Simulation summary

rhombohedral Y3LaCa4Te8 (R-3m, #166), Se at the Te position (next to 3 Ca, 1 La and 2 Y), 1 in 16 by DFT (PBEsol) → energy of substitution -0.7 eV
tetragonal W12Al2Nb (I4/m, #87) by DFT (PBEsol) → D(E) averaged from about 0.4 eV below to about 0.4 eV above E_F 0.543 states/eV per atom, Voigt–Reuss–Hill shear modulus 119.1 GPa, modulus of elasticity (Hill average) 312.0 GPa, elastic stiffness constant C11 424.8 GPa, elastic stiffness constant C12 191.2 GPa, elastic stiffness constant C13 198.8 GPa
tetragonal MnKF3 (I4/mcm, #140) by r2SCAN+rVV10 → largest on-site spin moment 4.369 μ_B [expt.: MnKF3 (Pnma): ordered moment = 4.8 μB (for Mn, give or take 0.2, at 10 K, by neutron diffraction, on a powder)]
monoclinic Al2CaO4 (P21/m, #11), Nb at the Ca position, 1 in 4 by hybrid DFT (HSE06) → calculated largest energy gap near the Fermi level 3.606 eV, calculated energy gap between occupied and unoccupied states 1.675 eV, net spin magnetisation per cell 1 μ_B, largest on-site spin moment 0.604 μ_B
orthorhombic RbIO3 (Pmn21, #31), F at the O position (2-fold site), 1 in 24 by DFT (PBEsol) → net spin magnetisation per cell 1 μ_B, largest on-site spin moment 0.138 μ_B
tetragonal Bi2AuY (P4/mmm, #123), Pb at the Bi position, 1 in 16 by r2SCAN+rVV10+SOC (remark: doubtful: the cells may differ in a second way, such as a distortion that only some of them made, so their differences needn't come from the stated change) → energy of substitution -0.1 eV
orthorhombic AuPtCa2 (Amm2, #38), neutral Pt antisite on the Au site, 24-atom cell by DFT (r2SCAN) → D(E) averaged from about 0.4 eV below to about 0.4 eV above E_F 0.341 states/eV per atom
tetragonal Sc4SiPS2 (I-4m2, #119), (100) facet, 13.1 Å film by HISS → calculated band gap E_g 0.0 eV
Ni2MgSi2, slab cut parallel to the (100) plane, about 11 Å thick (on the ordered crystal's own axes) by DFT (PBEsol) → D(E) averaged from about 0.2 eV below to about 0.2 eV above E_F 0.456 states/eV per atom
rhombohedral Cr2Ti3C2N3 (R-3m, #166), neutral N vacancy (next to 6 Ti), 40-atom cell by DFT (r2SCAN) → D(E) averaged from about 0.4 eV below to about 0.4 eV above E_F 0.267 states/eV per atom, degree of spin polarisation around E_F -7.30 %, net spin magnetisation per cell 18.95 μ_B, largest on-site spin moment 2.349 μ_B
trigonal Mo2TiSe2Te4 (P3m1, #156), neutral Te vacancy (site 1 of 4), 36-atom cell by DFT (LDA) → calculated energy gap between occupied and unoccupied states 0.000 eV
tetragonal In2Ba3O5Se (P4/mmm, #123), neutral Ba vacancy (12-fold site), 33-atom cell by vdW-DF3-opt2 → calculated largest energy gap near the Fermi level 1.119 eV, calculated energy gap between occupied and unoccupied states 0.000 eV
monoclinic ordered In0.75Ga0.25As (Pm, #6), neutral In vacancy (site 1 of 3), 32-atom cell, from the pure elements by DFT (r2SCAN) → defect formation energy 3.8 eV
tetragonal RhFe4Zr5 (P4/mmm, #123), (101) facet, 6.2 Å film by hybrid DFT (HSE06) → D(E) averaged from about 0.2 eV below to about 0.2 eV above E_F 0.434 states/eV per atom, degree of spin polarisation around E_F -0.82 %, largest on-site spin moment 2.937 μ_B
tetragonal YLaMg (I4mm, #107), Cd at the Mg position, 1 in 9 by r2SCAN+SOC → D(E) averaged from about 0.4 eV below to about 0.4 eV above E_F 1.166 states/eV per atom
CaY2Ag6 (P6/mmm), neutral Y-on-Ag antisite, 27-atom cell, from the pure elements by DFT (r2SCAN) → defect formation energy 1.0 eV
HfSe3 (P21/m), Rh substituting for Se (site 1 of 3), 1 in 24 by rVV10 → energy of substitution 1.5 eV
gamma-Si3N4 (Fd-3m, #227), Rh at the Si position (4-fold site), 16.7% Rh by WC (remark: doubtful) → net spin magnetisation per cell 0.167 μ_B, largest on-site spin moment 0.090 μ_B
triclinic W2CuYO8 (P-1, #2) by GW (G0W0@r2SCAN) → calculated band gap E_g 2.3 eV
Y2Ga4ScAlN8 (Amm2) by hybrid DFT (HSE06) → calculated band gap E_g 2.7 eV
rhombohedral ReZnF6 (R-3, #148), (11-20) facet, 12.9 Å film by DFT (PBEsol) → magnetic moment per atom 0.4 μB per atom
hexagonal AuCuO2 (P63/mmc, #194), (10-10) facet, 10.3 Å film by r2SCAN+D4 → D(E) averaged from about 0.2 eV below to about 0.2 eV above E_F 0.443 states/eV per atom, degree of spin polarisation around E_F -1.70 %, largest on-site spin moment 0.024 μ_B
orthorhombic Sc2S2Se (Immm, #71), (100) facet, 3.7 Å film by hybrid DFT (HSE06) → calculated band gap E_g 2.4 eV
Hf3TiIn (Cmcm), (110) surface, 8.1 Å film by r2SCAN+SOC → D(E) averaged from about 0.2 eV below to about 0.2 eV above E_F 1.293 states/eV per atom
tetragonal GaAl5AuLa (P4mm, #99) by WC (remark: doubtful: it includes the strain energy of another functional's geometry) → formation enthalpy -0.4 eV atom⁻¹
monoclinic ordered LaZnSi0.25Ge0.75 (C2, #5) by DFT (r2SCAN) → calculated band gap E_g 0.0 eV
orthorhombic Sc3As2S (Immm, #71), (010) facet, 10.7 Å film by mBEEF (remark: doubtful) → D(E) averaged from about 0.2 eV below to about 0.2 eV above E_F 0.255 states/eV per atom
monoclinic Bi2SSeI2 (Pm, #6), atomically thin sheet, 3 layers by HSE06+D3 (remark: doubtful) → electron affinity 4.4 eV
orthorhombic BiMnS2Cl (Pnma, #62) by hybrid DFT (HSE06) (remark: not the ground state) → calculated band gap E_g 2.3 eV
rhombohedral AlScY2O6 (R-3, #148), (11-20) facet, 5.5 Å film by DFT (r2SCAN) → ionisation energy 6.3 eV
orthorhombic Hg2BeS3 (Cmc21, #36) by optPBE-vdW → formation enthalpy -0.5 eV atom⁻¹
tetragonal Rh3FeSc4 (I4/mmm, #139), (100) facet, 6.7 Å film by DFT (r2SCAN) (remark: doubtful) → surface energy per unit area 1.7 J/m^2